DFT results

NbPd6Cu (Amm2) was studied in HSE06 hybrid DFT, where its calculated band gap Eg equals 0.00 eV.

Within HSE06 hybrid DFT, SnIr3O8 (Immm) is found to have a calculated band gap Eg of 0.00 eV.

Within PBEsol+DMFT, Hf2VS6 (R-3) is found to have a long-time d-shell moment in the paramagnet (maximum over sites) of 1.047 μ_B, a maximum short-time (τ = 0) d-shell moment of 1.901 μ_B and a mass enhancement factor of 1.956.

Within rMS-RPBEl, PuIn2 (P6/mmm) (remark: not the ground state) is found to have an E_f of -0.34 eV/atom.

Within r2SCAN meta-GGA, pyrite-type PbO2 (+3% uniaxial strain along [111], other dimensions held) is found to have a nearest-neighbor distance averaged over all atoms of 2.205 Å, a d_min(Pb–first shell) of 2.196 Å and a distance from lead to the furthest atom in its first coordination sphere of 2.250 Å.

Within PBE0-1/3, Zr4Pt4SnGeSi2 (Pm) (+2.4% uniaxial strain along [001]) is found to have a calculated band gap Eg of 2.47 eV.

Within r2SCAN+D3(BJ), C7H7IN2O (P-1) is found to have an atomic volume of 11.5 Å3/atom.

Experiment gives unstrained CdTe (F-43m) a hole mass of 0.63 m_e. Within DFT-LDA, hexagonal CdTe (+2.4% shear strain between [11-20] and [1-100]) is found to have a directionally averaged hole effective mass (harmonic mean) of 0.162 mₑ, a strain energy of 0.786 meV/atom and a shear stress of 0.312 GPa.

RuCo3 (P4/mmm) (on the lattice of MnCo3) was studied in DFT (PBEsol), where its spin polarization near the Fermi level equals -45.28 % and its largest single-site spin moment (m_max) equals 1.706 μ_B.

Within mTASK, PdAlF6 (C2/m) (remark: doubtful: the average over energy may be far from the value at the Fermi level itself, and can even change the other way) is found to have a near-Fermi-level density of states (DOS, window half-width ≈ 0.2 eV) of 0.678 states/eV per atom.

Within vdW-DF3-opt2, SrTiH4 (R-3m) (at 2 GPa) is found to have an atomic volume of 10.2 Å3/atom.

Within r2SCAN+SOC, SrGaBi2 (P4/mmm) is found to have a calculated band gap Eg of 0.00 eV.

Within r2SCAN+D3(BJ), C10H8Cl2F2N2Pt (P-1) is found to have a frequency of the lowest Γ-point optical mode (negative values denote imaginary frequencies) of 58.08 cm⁻¹.

In3Al2P2Sb3 (R3m) (-1.2% uniaxial strain along [1-100]) was studied in vdW-DF2, where its calculated band gap Eg equals 0.00 eV.

AgAu2Pb (Cmc2_1) was studied in HSE06 hybrid DFT, where its E_f equals 0.01 eV/atom.

LaPd5Al4 (P4/mmm) was studied in r2SCAN meta-GGA, where its elastic stiffness c33 equals 240.4 GPa, its elastic stiffness c44 equals 64.27 GPa and its ν (Hill average) equals 0.336.

HfMo3N4 (C2/m) was studied in PET-OMAD-S (machine-learned potential), where its bulk modulus B0 equals 314 GPa.

CBrN (P4/nmm) (at 1 GPa) was studied in rVV10, where its atomic volume equals 20.3 Å3/atom.

V2FeNi5 (Cmmm) was studied in DFT (PBEsol), where its E_f equals -0.22 eV/atom.

Within r2SCAN meta-GGA, RaCrS2 (P4/nmm) (+4.5% biaxial strain in the (001) plane) is found to have a near-Fermi-level density of states (DOS, window half-width ≈ 0.2 eV) of 0.254 states/eV per atom, a spin polarization near the Fermi level of 100 %, a largest single-site spin moment (m_max) of 3.555 μ_B, an orbital moment m_orb of the most strongly magnetic element of -0.023 μ_B, a strain energy of 43.16 meV/atom and an average in-plane stress (σxx + σyy)/2 (tensile > 0) of 5.434 GPa.

Experiment gives unstrained Mn2B (CuAl2 type, I4/mcm) a = 5.148, c = 4.208 Å (X-ray diffraction). Experiment gives unstrained Mn2B (tetragonal, I4/mcm) a density of 7.2 g/cm³ (298 K). Mn2B (I4/mcm) (+1.5% biaxial strain in the (001) plane) was studied in r2SCAN meta-GGA, where its cell length a equals 5.097 Å, its lattice parameter c equals 4.024 Å, its calculated density equals 7.668 g cm⁻³, its nearest-neighbor distance averaged over all atoms equals 2.117 Å, its d_min(Mn–first shell) equals 2.169 Å and its distance from manganese to the furthest atom in its first coordination sphere equals 2.718 Å.

Within SCAN+rVV10, Rb2ZrClBr5 (I4mm) (remark: doubtful) is found to have a directionally averaged hole effective mass (harmonic mean) of 1.057 mₑ.

Sr6Pt2Au (P-31m) (+2.4% biaxial strain in the (0001) plane) was studied in r2SCAN meta-GGA, where its calculated band gap Eg equals 0.00 eV.

Within r2SCAN meta-GGA, Sn6GeC5 (P3m1) is found to have an atomic volume of 18.4 Å3/atom.

HfZr3P4 (P-3m1) was studied in N12, where its near-Fermi-level density of states (DOS, window half-width ≈ 0.4 eV) equals 0.302 states/eV per atom.

Cu2ZnSiS2Se2 (Fmm2) (at 12 GPa) was studied in DFT-LDA, where its me* equals 0.19 mₑ.

Measurements on Pd2Ge (Fe2P type, P-62m) find a density of 10.69 g/cm³ (X-ray density). Pd2Ge (P6_3/mmc) was studied in r2SCAN meta-GGA, where its calculated density equals 10.56 g cm⁻³, its nearest-neighbor distance averaged over all atoms equals 2.590 Å, its cell length a equals 4.283 Å and its average distance from the Ge site to its 11 nearest neighbors equals 2.741 Å.

Measurements on IrGe (Pnma) find a volume of 15.37 Å³/atom (diffraction). Within r2SCAN meta-GGA, IrGe (P213) is found to have an atomic volume of 14.6 Å3/atom.

Ta3MoO8 (I4/mmm) was studied in r2SCAN+D3(BJ)-ATM, where its magnetic moment per atom equals 0.42 Bohr magnetons per atom.

Within HSE06 hybrid DFT, CaMg2CdTe3Se (P1) is found to have an E_f of -1.08 eV/atom.

Within DFT-LDA, BiO2 (I4_1/amd) is found to have a near-Fermi-level density of states (DOS, window half-width ≈ 0.2 eV) of 0.265 states/eV per atom.

Within r2SCAN meta-GGA, Ba2NiPtRu2Ge4 (P-4m2) (+0.75% biaxial strain in the (001) plane) is found to have a (001) out-of-plane strain of -1.139 %.